[rev-vdW-DF2] SiN2S3O14 in P321: density = 2.07 g cm⁻³, signed distance to the hull of all other phases (positive above) = 50 meV/atom
[ensemble Monte Carlo (on r²SCAN's valleys corrected by HSE06)] MgZnO2 in Cmmm: transient electron drift velocity averaged over the initial 50 nm at 300 kV/cm = 1.89 10⁷ cm/s, electron v_d (300 kV/cm) = 2.00 10⁷ cm/s
[DFT-r2SCAN] Cu7S3Cl4 in R3: density = 4.32 g cm⁻³, signed distance to the hull of all other phases (positive above) = 8 meV/atom, cohesive energy = 3.43 eV/atom, density of states at the Fermi level = 0.54 per eV per atom
[DFT-r2SCAN] Dy2MgTa2WN6 in Cmcm: density = 11.97 g cm⁻³, signed distance to the hull of all other phases (positive above) = 50 meV/atom
[r²SCAN+rVV10] La3RuN5 in I4/mcm: net magnetic moment μ = 0.00 μB/atom
[r²SCAN+rVV10] LuAgZn2Te4 in R3m: elastic shear modulus = 20 GPa, modulus of elasticity = 54 GPa
[r²SCAN, from the Fermi surface] KBa2SrTi2Ta2O12 in R-3m: mean free-carrier plasma frequency ω_pl = 1.74 eV
[r²SCAN+rVV10] Pr2IBrCl4 in Pm: κ_ph,a (300 K, r2SCAN BTE) = 1.07 W/(m K), κ_L along b at 300 K (r2SCAN, phonon BTE) = 2.05 W/(m K), κ_L along c at 300 K (r2SCAN-BTE) = 1.29 W/(m K), Λ_50 at 300 K (phonon BTE, r2SCAN) = 19.1 nm, isotope-pure κ_ph at T = 300 K, averaged over directions (BTE, r2SCAN) = 1.48 W/(m K), fractional four-phonon contribution to the inverse lifetime of heat-carrying phonons at 300 K from Boltzmann transport theory at the r2SCAN level = 4.8 %
[DFT-r2SCAN] (02-21) BiInO3 surface in R3c: surface energy σ = 0.95 J/m2
[r²SCAN0] Rb3ReO5 in P-42_1m: electronic contribution to the dielectric constant = 2.73, frequency of the lowest-lying optic mode at the zone centre = 22 cm^-1, highest zone-centre vibrational frequency including the LO shift = 945 cm^-1
[DFT-r2SCAN] HfCoAs in F-43m: volume = 16.0 Å³/atom
[HSEsol] Mg3CdTe8 in R-3: net magnetic moment μ = 0.00 μB/atom
[a fit to the RPA's screening (on r²SCAN's bands)] RhBO3 in Cmcm: range-separation parameter of the model dielectric function = 1.46 Å⁻¹
[r²SCAN, at 300 K with vibrations] Lu5Zr3Co16 in P-43m: phonon-corrected volume V at 300 K from the r2SCAN meta-GGA = 14.48 Å³/atom
[DFT-r2SCAN] Be2Al3BS8 in P1: formation energy from the elements = -1.07 eV/atom
[phonons alone in PBEsol, with the spins held in order, at 300 K] Ni4Pt in I4/m: intrinsic (phonon-limited) resistivity ρ at 300 K = 3.95 μΩ·cm, electronic mean free path ℓ (300 K, phonon scattering only) = 43.0 nm
[the Boltzmann equation for a metal (r²SCAN, scaled by Ziman's formula, with PBEsol's spin-orbit correction)] Sc3As2Te in P6_3/mmc, spin-orbit: if heavy: Ziman resistivity ρ_e-ph at T = 77 K (r²SCAN plus SOC correction, if any) = 2.35 μΩ·cm
[DFT-r2SCAN] (111) LiMgCuSn surface in F-43m (remark: perhaps lowered by a distortion): surface energy σ = 0.47 J/m2
[r²SCAN+rVV10] α-As4S4: volume = 25.0 Å³/atom [observed: volume = 24.91 Å³/atom (293 K, diffraction)]
[DFT-r2SCAN] Hf5Al3N in P6_3/mcm: elastic shear modulus = 91 GPa, modulus of elasticity = 224 GPa
[DFT-r2SCAN] HfGa2Al in P4/mmm: formation energy from the elements = -0.38 eV/atom
[DFT-r2SCAN] LiBa3CeMgCd4As7 in R3m: theoretical E_g = 0.56 eV
[Boltzmann equation in r²SCAN+rVV10] Ba5SrTe2O12 in I41/a, temperature: 300: average κ_L at 300 K (BTE, r2SCAN) = 0.71 W/(m K), smallest principal value of the lattice thermal conductivity tensor at 300 K from the Boltzmann transport equation with r²SCAN = 0.62 W/(m K), ratio of maximum to minimum directional lattice thermal conductivity at 300 K from the Boltzmann transport equation with the r2SCAN functional = 1.23, average frequency-normalised phonon broadening at 300 K from r2SCAN including dispersion interactions = 4.8 %, wave-like tunneling fraction of the lattice thermal conductivity at 300 K from r2SCAN with van der Waals corrections = 63 %
[a Pourbaix diagram (r²SCAN+rVV10, with tabulated energies of ions and oxides)] Ag4Pd4Au2Po4Te7 in C2/m, pH: 7: aqueous decomposition free energy ΔG_pbx at 1.23 V and pH 7 = 1.87 eV/atom, proportion of atoms other than O and H forming aqueous or gaseous species at 1.23 V and pH 7 = 52 %, volume of O-bearing solid corrosion products normalized to the volume of material consumed (pH 7, 1.23 V) = 0.5
[DFT-PBEsol] ScCoBC in P4/nmm: elastic shear modulus = 91 GPa, modulus of elasticity = 237 GPa
[DFT-r2SCAN] orthorhombic ZnSnN2 in Pna2_1: density = 6.54 g cm⁻³, signed distance to the hull of all other phases (positive above) = -71 meV/atom, cohesive energy = 3.67 eV/atom
[DFT-r2SCAN] ReGaSi in P4/nmm: volume = 13.6 Å³/atom
[DFT-r2SCAN] SnBi2Sb2 in P-3m1: volume = 33.0 Å³/atom
[r²SCAN+rVV10] KNbS2 in P-6m2: formation energy from the elements = -1.43 eV/atom
[a thermal average over PBEsol's bands (fitted to HSE06's)] zircon TbVO4: valence-band conductivity effective mass based on HSE06 bands = 4.086 m₀
[r²SCAN+rVV10] SrZn2Sb2 in P-3m1: K_0 = 50 GPa
[DFT (LDA)] NaSrMg in P3m1, compare: mixture: volume V calculated within the local density approximation (LDA) = 32.94 Å³/atom, LDA formation energy = -0.034 eV/atom